DFT results

- CsRb2NbSe3Te (Cm): HSE06 electron effective mass m* 1.11 mₑ
- Hf4IrAu (P4/mmm, No. 123): HSE06 lowest optical-branch frequency at the BZ center (negative for an imaginary mode) 63.62 cm^-1
- Mg2NbPd3 (P4/mmm, No. 123): PBEsol lowest optical-branch frequency at the BZ center (negative for an imaginary mode) 82.76 cm^-1, phonon-limited basal-plane resistivity at 300 K 15.05 μΩ-cm, 300 K lattice-scattering resistivity along c 13.01 μΩ-cm, electronic mean free path at T = 300 K 11.05 nm
- 2H-WS2 (P6_3/mmc, No. 194): HSE06+D3 volume per atom 17.9 Å³/atom; vs observed: volume 17.68 Å³/atom (diffraction)
- ZnCN2 (I-42d, No. 122), ε_[110] = -1%, uniaxial: r2SCAN (remark: without LO-TO splitting) highest Γ-point phonon frequency 2111 cm^-1
- ordered In0.5Al0.5N (R3m, No. 160), (10-10) plane strained biaxially by -1.6%: r2SCAN lowest optical-branch frequency at the BZ center (negative for an imaginary mode) 141.4 cm^-1, mean κ_lat (T = 300 K) 87.85 W/m·K, in-plane (⊥ c) lattice thermal conductivity at 300 K 97.17 W/m·K, c-axis lattice thermal conductivity at 300 K 69.21 W/m·K, orientation-averaged phonon thermal conductivity at 300 K for isotopically pure material 88.89 W/m·K
- WAl5 (P6322): r2SCAN a-axis lattice constant 4.869 Å, c 8.833 Å, density 5.838 g/cm³, average nearest-neighbour interatomic distance 2.738 Å; vs observed: WAl5 (P63): density 5.742 g/cm³ (X-ray)
- B2 FeAl: OFR2 density of states within about 0.4 eV of the Fermi energy 1.105 states/eV per atom, spin polarisation near the Fermi level -68.44 %, maximum local spin moment 0.728 μ_B; vs observed: ordered moment 0 μB (for Fe)